First-principles data

SevenNet-0 (machine-learned potential) run on Sn3STe2 (P-3m1), uniaxially strained by +2% along [0001] (remark: without LO-TO splitting) finished: highest Γ-point phonon frequency = 184 cm-1
EAM (force field) run on FePt9 (P-6m2) (remark: without LO-TO splitting) finished: highest Γ-point phonon frequency = 251 cm-1
DFT (r2SCAN) run on LiCd (Pm-3m) (remark: without LO-TO splitting) finished: highest Γ-point phonon frequency = 308 cm-1
MACE-MPA-0 (machine-learned potential) run on RbNaSe (Cmcm) (remark: without LO-TO splitting) finished: highest Γ-point phonon frequency = 249 cm-1
GFN1-xTB (tight binding) run on zinc-blende Sn0.5Ge0.5 (remark: without LO-TO splitting) finished: highest Γ-point phonon frequency = 229 cm-1
PBE+D3(BJ) run on InTe (P63/mmc), uniaxially strained by +0.8% along [11-20] (remark: without LO-TO splitting) finished: highest Γ-point phonon frequency = 201 cm-1
DFT (PBE) run on Pb5S2Se2Te (I-4m2) (remark: without LO-TO splitting) finished: highest Γ-point phonon frequency = 199 cm-1
SevenNet-l3i5 (machine-learned potential) run on VGa3 (Pm-3n) (remark: not the ground state; without LO-TO splitting) finished: highest Γ-point phonon frequency = 262 cm-1
DFT (PBE) run on Ba3AsBi (P63/mmc) (remark: without LO-TO splitting) finished: highest Γ-point phonon frequency = 196 cm-1
DFT (PBE) run on Si-III, +3% (001) biaxial strain, out-of-plane dimension fixed (remark: without LO-TO splitting) finished: highest Γ-point phonon frequency = 409 cm-1; vs expt.: unstrained Si (diamond cubic, Fd-3m): highest zone-centre phonon = 520 cm⁻¹ (single crystal, micro-Raman)
MACE-MPA-0 (machine-learned potential) run on Sc2InGaO6 (R3) (remark: without LO-TO splitting) finished: highest Γ-point phonon frequency = 612 cm-1
DFT (PBE) run on ZnHfO3 (R3c) (remark: without LO-TO splitting) finished: highest Γ-point phonon frequency = 736 cm-1
PET-OMAD-S (machine-learned potential) run on MgGeN2 (R3m), +1% biaxial strain in the (0001) plane (remark: without LO-TO splitting) finished: highest Γ-point phonon frequency = 804 cm-1
GFN1-xTB (tight binding) run on ordered Ge0.8Si0.2 (I-4m2) (remark: without LO-TO splitting) finished: highest Γ-point phonon frequency = 320 cm-1
rVV10 run on GeBiIn3Te7 (P3m1) (remark: without LO-TO splitting) finished: highest Γ-point phonon frequency = 142 cm-1
MACE-MPA-0 (machine-learned potential) run on PbSnSb2 (R3m) (remark: without LO-TO splitting) finished: highest Γ-point phonon frequency = 108 cm-1
GFN1-xTB (tight binding) run on InGa2BAs4 (P3m1) (remark: without LO-TO splitting) finished: highest Γ-point phonon frequency = 587 cm-1
PET-OMat-S (machine-learned potential) run on MnTa2W2Cr (C2/m) (remark: without LO-TO splitting) finished: highest Γ-point phonon frequency = 344 cm-1
SevenNet-l3i5 (machine-learned potential) run on La2CrO4 (I4/mmm) (remark: without LO-TO splitting) finished: highest Γ-point phonon frequency = 682 cm-1
MACE-MPA-0 (machine-learned potential) run on FeZn3Ni3Ge (P4mm) (remark: without LO-TO splitting) finished: highest Γ-point phonon frequency = 229 cm-1
PET-MAD-S 1.6 (machine-learned potential) run on HfZrGeSiO8 (P-1) (remark: without LO-TO splitting) finished: highest Γ-point phonon frequency = 846 cm-1
EAM (force field) run on ordered W0.5Mo0.5 (Cmmm), biaxial ε_∥ = +1%, (010) plane (remark: without LO-TO splitting) finished: highest Γ-point phonon frequency = 258 cm-1
GFN1-xTB (tight binding) run on Ru7Cu (P4/mmm) (remark: doubtful: it relaxed to a cell whose proportions differ from the given one's by over 8%; without LO-TO splitting) finished: highest Γ-point phonon frequency = 146 cm-1
PET-OMat-S (machine-learned potential) run on ordered AlP0.5Sb0.5 (R3m), under 4 GPa pressure (remark: without LO-TO splitting) finished: highest Γ-point phonon frequency = 432 cm-1